crystal  symmetry  system  functional  remark  result  observed
theta-Al2Cu  I4/mcm  -  OFR2  -  formation enthalpy -0.16 eV per atom  formation enthalpy = -40.2 kJ/mol (θ)
C4H16B5NO11  P1  -0.75% biaxial strain in the (001) plane  r2SCAN+D3(BJ)  doubtful: the cell isn't fully relaxed  harmonic average of the effective mass of holes over crystal directions 7.751 m_e; strain energy 0.166 meV/atom; mean in-plane normal stress in the tension-positive convention -0.193 GPa  -
Bi2AsSeCl  #119  -  DFT-LDA  -  density of electronic states g(E) within roughly 0.2 eV on either side of the Fermi level 0.128 states/eV per atom  -
MgCaSrH6  #156  -  DFT (PBEsol)  -  volume per atom 10.9 Å³ per atom  -
Sn3Cu5Ni4  #156  (11-20) in-plane biaxial strain of +0.5%  r2SCAN meta-GGA  -  density of electronic states g(E) within roughly 0.4 eV on either side of the Fermi level 0.453 states/eV per atom; strain energy 0.477 meV/atom; mean in-plane normal stress in the tension-positive convention 1.151 GPa  -
AlIn3P2Sb2  #38  -  PET-OMAD-S (machine-learned potential)  -  min. optical phonon freq. at Γ (imag. as negative) 36.11 cm-1  -
Ag2Rh4HfSi  #123  -  HSE06 hybrid DFT  -  min. optical phonon freq. at Γ (imag. as negative) 84.75 cm-1  -
Cu2InGa4  C2/m  -1.5% biaxial strain in the (100) plane  SOGGA  doubtful  strain energy 2.880 meV/atom  -
FeCr4  #87  -  DFT (PBEsol)  -  volume per atom 11.0 Å³ per atom  -
GeSb4S7  #164  +1.5% (0001) biaxial strain, out-of-plane dimension fixed  GLLB-SC  -  calculated energy band gap 0.90 eV  -
ZnCo4Si3  #146  -2.4% (0001) biaxial strain, out-of-plane dimension fixed  r2SCAN meta-GGA  -  net magnetic moment μ 0.26 Bohr magnetons per atom  -
Zn3Li4  #166  initial symmetry C2/m  DFT (PBEsol)  -  formation enthalpy -0.16 eV per atom  -
SnCdPb2Te4  #74  Imma site ordering, fraction of unlike pairs = 62%  r2SCAN meta-GGA  -  formation enthalpy -0.41 eV per atom  -
OsBaGeO6  #149  [1-100], [11-20] shear strain component = +1.2%  PET-MAD-S 1.6 (machine-learned potential)  -  strain energy 0.235 meV/atom; shearing stress 0.432 GPa  -
PdCo5  #164  -  DFT (PBEsol)  -  min. optical phonon freq. at Γ (imag. as negative) 72.68 cm-1  -
AuC2N3  #63  -  GAM  doubtful  harmonic average of the effective mass of holes over crystal directions 0.877 m_e  -
Ti2ZrBa3O9  #164  -  HSE06 hybrid DFT  -  electron band mass 0.61 m_e  -
Ga2CuPS2  #119  +1.5% [001] uniaxial strain  HSE06 hybrid DFT  -  unit-cell edge length a 3.772 angstrom; c 16.50 angstrom; ρ 4.216 g/cm3; ⟨d_NN⟩ 2.330 angstrom; shortest bond length from S to its first coordination sphere 2.325 angstrom; maximum first-shell S–neighbour separation r_max 2.333 angstrom  -
HI3  #11  -  HSE06+D3  -  calculated energy band gap 1.82 eV  -
Pb6CdS7  I4/mmm  +1% biaxial strain in the (001) plane  r2SCAN meta-GGA  -  volume per atom 26.5 Å³ per atom  -
NaHS  #129  -  r2SCAN+D3(BJ)  -  volume per atom 18.2 Å³ per atom  -
Al7NiRh2Pt4  #12  -  PET-OMat-S (machine-learned potential)  -  bulk modulus 167 GPa  -
CdPb4Te5  #12  under 1.5 GPa pressure  HSE06 hybrid DFT  -  maximum first-shell Cd–neighbour separation r_max 3.090 angstrom; relative volume variation -3.159 %  -
Bi2GeO5  #36  (100) in-plane biaxial strain of +1%  DFT (PBEsol)  -  electron band mass 0.45 m_e  -
Cu2Ge3  P63/mmc  -  HSEsol  -  calculated energy band gap 0.00 eV  -
Ga2InTeSe2  #156  (0001) in-plane biaxial strain of -1%  HSE06+D3  -  strain component in the direction normal to (0001) 0.640 %  -
Fe3LaSr2O9  #164  (0001) in-plane biaxial strain of -1%  HSE06 hybrid DFT  -  calculated energy band gap 0.00 eV  -
Ga2In2Sc3N7  #160  -  DFT (PBEsol)  -  formation enthalpy -0.86 eV per atom  -
orthorhombic ZrCaO3  #62  -  MS0  -  volume per atom 13.0 Å³ per atom  volume = 12.87 Å³/atom (diffraction)
Al3Ga2PAs4  #44  -  MACE-MPA-0 (machine-learned potential)  -  formation enthalpy -0.45 eV per atom  -
Cu5Pt4Co3  #156  +1.5% [11-20] uniaxial strain  AM05  -  net magnetic moment μ 0.46 Bohr magnetons per atom  -
Zn6TiSc5  #71  -  r2SCAN meta-GGA  -  bulk modulus 85 GPa  -